Calculated properties

compound & space group & case & experimental value & functional & remark & result \\
\hline
trigonal ZnMgSe$_{2}$ & P3m1, No. 156 & - & - & HSE06@PBE & - & computed band gap 2.6 eV \\
rock-salt NaCl & Fm-3m & (110) surface, 10.0 Å film & NaCl (Fm-3m): ionisation energy 8.54 eV (photoelectric threshold) & PBE+D3 & - & ionization potential 6.2 eV \\
trigonal ZnCdO$_{2}$ & P3m1, No. 156 & Sn substituting for Cd (site 2 of 2), 1 in 8 & - & GGA-PBE & doubtful: it includes the strain energy of another functional's geometry & substitution energy -0.8 eV \\
NbSiAs & P4/nmm & (100) surface, 8.7 Å film & - & r²SCAN & - & surface energy 2.0 J/m2 \\
trigonal HgPd$_{2}$Te$_{3}$ & P-3m1, No. 164 & - & - & GGA-PBEsol & - & formation energy -0.3 eV/atom \\
orthorhombic Al$_{2}$Ba$_{3}$Si$_{2}$ & Immm, No. 71 & (010) facet, 12.8 Å film & - & vdW-DF-cx & doubtful: it includes the strain energy of another functional's geometry & surface energy 1.1 J/m2 \\
rhombohedral HfPdO$_{3}$ & R-3, No. 148 & (11-20) facet, 5.5 Å film & - & GGA-PBE & doubtful: the cells may differ in a second way, such as a distortion that only some of them made, so their differences needn't come from the stated change & mean distance to the nearest neighbour 1.996 Å; shortest distance between two atoms 1.904 Å \\
orthorhombic Al$_{4}$CuAu & Cmme, No. 67 & (110) facet, 8.8 Å film & - & PET-OMat-S (machine-learned potential) & - & surface energy 0.8 J/m2 \\
trigonal Au$_{2}$MgSiO$_{4}$ & P-3m1, No. 164 & neutral Mg vacancy, 32-atom cell, from the pure elements & - & GGA-PBE & - & formation energy 7.6 eV \\
tetragonal WTeMo$_{2}$O$_{12}$ & P4, No. 75 & - & - & RPBE & doubtful & electron effective mass 0.22 m_e \\
tetragonal Co$_{2}$B & I4/mcm, No. 140 & - & volume 8.85 Å³/atom (diffraction) & PET-OMat-S (machine-learned potential) & - & volume 9 Å³/atom \\
trigonal HfSSe & P-3m1, No. 164 & - & a = 3.694 Å (CdI2 type) & r2SCAN+D3(BJ) & - & lattice constant a 3.686 Å; lattice constant c 12.06 Å \\
tetragonal AlBP$_{2}$ & P-4m2, No. 115 & - & - & LAK & - & computed band gap 1.4 eV \\
HfNBr & Pmmn & neutral Hf vacancy, 24-atom cell & - & PBE+D3(BJ) & doubtful: the moment doesn't fit the electron count, so bands are partly filled on this k-mesh & net spin moment of the cell 3.598 μB; largest spin moment on one atom 0.434 μB \\
rhombohedral Ga$_{2}$In$_{3}$P$_{3}$As$_{2}$ & R3m, No. 160 & - & - & r2SCAN+D3(BJ) & doubtful: it includes the strain energy of another functional's geometry & formation energy -0.4 eV/atom \\
TaNbAl6 & Cmmm & neutral Nb vacancy, under -0.75% of biaxial strain in the (010) plane ({001} on the underlying tetragonal axes), 32-atom cell, from the pure elements & - & r2SCAN+SOC & doubtful: it includes the strain energy of another functional's geometry & formation energy 2.8 eV \\